First-principles data

InBP2 (R3m, #160), -2.4% isotropic strain within the (0001) plane
functional: PBE
unit cell dimension a: 3.593 Å
unit-cell parameter c: 19.13 Å
density ρ: 4.368 g/cm^3
⟨dNN⟩: 2.123 Å
minimum distance from P to its nearest neighbors: 1.944 Å
distance from phosphorus to the furthest atom in its first coordination sphere: 2.160 Å

CdBe3F8 (C2/m, #12)
functional: PBEsol
V/N: 9.2 Å³ per atom

ZnTe (P63mc, #186), +1.5% [11-20] uniaxial strain
functional: PBE
hole conductivity effective mass (directional harmonic mean): 0.204 m0
strain energy per atom: 1.045 meV atom⁻¹
tension-positive uniaxial stress: 0.768 GPa
observed: unstrained ZnTe (zincblende, F-43m): hole mass = 0.65 m_e

Pb2ZrTiO6 (Fm-3m), at 5 GPa
functional: PBE
V/N: 13.1 Å³ per atom

Hf2Ti3MoN6 (Cm)
functional: SevenNet-0 (machine-learned potential)
lowest Γ-point phonon frequency excluding acoustic modes (imaginary reported as negative): 80.67 cm-1

ZrSi3Ge4 (Pm, #6)
functional: PET-MAD-S 1.6 (machine-learned potential)
bulk modulus B0: 85 GPa

W2Ti2Si3Ge (Pm, #6)
functional: PBEsol
unit cell dimension a: 5.105 Å
b lattice parameter: 2.951 Å
unit-cell parameter c: 7.878 Å
density ρ: 8.679 g/cm^3
⟨dNN⟩: 2.574 Å
lattice parameter β (conventional cell): 90.01 degrees

Cd2SeTe (R3m, #160)
functional: PBEsol+D3
remark: doubtful: the gap is so narrow that the bands may be crossed or inverted
calculated minimum direct band gap: 0.102 eV

Pt5AlP (P4/mmm, #123)
functional: PBE
density ρ: 16.05 g/cm^3
⟨dNN⟩: 2.550 Å
unit cell dimension a: 3.944 Å
unit-cell parameter c: 6.870 Å
average Al-site bond length (12 nearest neighbors): 2.790 Å
observed: a = 3.898, c = 6.806 Å (tetragonal 1-5-1 layered structure, 300 K, synchrotron powder XRD)

PtNiTe2 (R3m, #160), +1.5% isotropic strain within the (0001) plane
functional: PBE+D3(BJ)
D(E) averaged from about 0.2 eV below to about 0.2 eV above EF: 0.530 states/eV per atom
mean Fermi speed: 6.875 10⁵ m/s
strain energy per atom: 4.585 meV atom⁻¹
avg. in-plane stress (+ = tension): 2.393 GPa

Cu3PS4 (Pm), +0.8% biaxial strain in the (001) plane
functional: r2SCAN
unit cell dimension a: 5.960 Å
b lattice parameter: 3.976 Å
unit-cell parameter c: 5.943 Å
density ρ: 4.127 g/cm^3
⟨dNN⟩: 2.178 Å
minimum distance from Cu to its nearest neighbors: 2.225 Å

LiCoAsO4 (Pnma, #62)
functional: PBE+U
unit cell dimension a: 10.73 Å
b lattice parameter: 5.970 Å
unit-cell parameter c: 4.938 Å
observed: a = 10.461, b = 5.997, c = 4.887 Å (powder XRD, on the paper's own axes)

B20 RuSi, -1.5% isotropic strain within the (001) plane
functional: PBE
V/N: 13.1 Å³ per atom

Cu2InGaO4 (P-3m1, #164)
functional: PBEsol
V/N: 12.3 Å³ per atom

GaAlP2 (P-4m2), at 3 GPa
functional: PBEsol
V/N: 19.6 Å³ per atom

Cs2Au2Br3Cl3 (Fmm2, #42), under biaxial strain of -3.6% in the (100) plane, other dimensions fixed
functional: SCAN
calculated Eg: 0.30 eV